| Crystal | Space group | Functional | Remark | Volume [Å³ per atom] | measured |
|---|---|---|---|---|---|
| TmCo2B2C | I4/mmm, tetragonal | DFT-r2SCAN | doubtful | 10.5 | - |
| Ta2Nb9 | C2/m | MACE-MPA-0 (machine-learned potential) | - | 18.3 | - |
| VPd3 | P63/mmc, hexagonal | SevenNet-l3i5 (machine-learned potential) | - | 14.8 | VPd3 (I4/mmm): volume 14.34 Å³/atom (diffraction) |
| Rb2Li4Br5Cl | C2, monoclinic | DFT-r2SCAN | - | 26.9 | - |
| YLu2AlLa12O4 | Pmm2, orthorhombic | r²SCAN+D3(BJ) | - | 26.7 | - |
| Sr2Zn6Ga3 | P-62m, hexagonal | DFT-r2SCAN | - | 20.2 | - |
| AgAlTeSe | I212121 | DFT (LDA) | - | 26.0 | - |
| BaAgP | P63/mmc, hexagonal | DFT-r2SCAN | - | 26.2 | volume 25.76 Å³/atom (diffraction) |
| Sc2SnO2 | I4/mmm, tetragonal | MACE-MPA-0 (machine-learned potential) | - | 17.4 | - |
| NaAlSi | P4/nmm | DFT-r2SCAN | - | 20.6 | volume 21.03 Å³/atom (diffraction) |
| Ni2AlB2 | P2/m, monoclinic | SOGGA | - | 9.0 | - |
| CsKHgTe | P4222, tetragonal | DFT-r2SCAN | - | 40.8 | - |
| Fr2NaAlCl6 | Fm-3m, cubic | PET-MAD-S 1.6 (machine-learned potential) | - | 27.9 | - |
| anti-K2NiF4-type Ca4Bi2O | - | DFT-PBEsol | - | 25.8 | - |
| AgGe2P3 | Cc | SevenNet-0 (machine-learned potential) | - | 21.9 | - |
| Hf2Al | P63/mmc | DFT-HSE06 | - | 19.9 | - |
| Sb2Te2SeS | P-1, triclinic | DFT-r2SCAN | doubtful: this method may have relaxed the cell to another structure than the given one | 32.2 | - |
| PrCrO4 | I41/amd | DFT-r2SCAN | - | 14.1 | volume 14.45 Å³/atom (diffraction) |
| PdPt6 | C2/m, monoclinic | SevenNet-0 (machine-learned potential) | - | 15.7 | - |
| Tl2LiAgBr2Cl2 | Pmm2, orthorhombic | B3PW91 | - | 29.7 | - |
| Ba2In5Ga3 | P-4m2, tetragonal | DFT-PBEsol | - | 26.3 | - |
| ZrSeS | Imma | DFT-r2SCAN | - | 25.2 | - |
| Ag8Ga | I4/mmm, tetragonal | SevenNet-l3i5 (machine-learned potential) | - | 17.9 | - |
| LaRhGe | C2/m, monoclinic | r²SCAN+SOC | - | 22.3 | - |